With PET-MAD-S 1.6 (machine-learned potential), we obtain for ZnCaRb2F6 (space group P4/mmm) a shear modulus (Hill average) of 31.59 GPa, a Young's modulus (Hill average) of 81.10 GPa, an elastic constant C11 of 118.4 GPa, an elastic constant C12 of 30.73 GPa, an elastic constant C13 of 34.59 GPa and an elastic constant C33 of 126.6 GPa. With SevenNet-0 (machine-learned potential), we obtain for Ba2NbZrO6 (space group P4/mmm) (-3% biaxial strain in the (100) plane) a volume of 14.3 Å³ per atom. With DFT (PBEsol), we obtain for SnGe2N4 (space group R3m) (strained +2.4% in shear between [1-100] and [11-20]) (remark: doubtful) a hole mass (harmonic mean over directions) of 1.114 m_e. With DFT (PBE), we obtain for SnPdRhMn (space group F-43m) (pressure: 15 GPa) a magnetic moment of 1.02 μB per atom. Calculations on PtCoFe6 (space group P4/mmm) (-0.8% equibiaxial strain in (100)) with EAM (force field) yield an energy relative to the unstrained cell of 1.845 meV/atom and a mean in-plane stress, positive in tension of -3.267 GPa. Calculations on ordered Ge1.5Si1.5N4 (space group Pm) with DFT (PBEsol) yield a computed band gap of 3.07 eV. With r2SCAN meta-GGA, we obtain for AlGa3In2N6 (space group P3m1) a computed band gap of 0.83 eV. Calculations on CoZrP (space group F-43m) with DFT (PBEsol) yield a computed band gap of 1.28 eV. With HSE06 hybrid DFT, we obtain for an atomically thin sheet of ScSbSeTe2 (+1% uniaxial strain along the shortest lattice vector, other dimensions fixed) (remark: doubtful) an electron affinity of 5.01 eV. With PBEsol0, we obtain for CsGeClI2 (space group Pmmm) (with the lattice vectors of CsSnClI2) a computed band gap of 3.34 eV. With DFT (PBE), we obtain for Al2InSb3 (space group P1) (uniaxial strain ε = +4.5% along [001]) (remark: doubtful: it relaxed to a cell whose proportions differ from the given one's by over 8%) a computed band gap of 0.21 eV. Measurements on WO3 (phase not stated) find a band gap of 2.8 eV (orthorhombic). With GW (G₀W₀@PBEsol), we obtain for ReO3-type WO3 a computed band gap of 1.03 eV. With PBE+U, we obtain for Ba2Sr2V3O10 (space group Fmm2) a largest spin moment on one atom of 1.000 μB. In the lab, NbN (P-6m2) at ambient pressure shows a volume of 10.44 Å³/atom (diffraction). Calculations on WC-type NbN (space group P-6m2) (pressure: 12 GPa) with r2SCAN meta-GGA yield a volume of 10.5 Å³ per atom. With DFT (PBE), we obtain for Hg3Ba3As2P (space group P-6) a formation energy of -0.65 eV per atom. Calculations on TiZrSr2O6 (space group Fm-3m) (uniaxial strain ε = -1% along [001]) with MACE-MPA-0 (machine-learned potential) yield an energy relative to the unstrained cell of 1.137 meV/atom and a uniaxial stress, positive in tension of -2.751 GPa.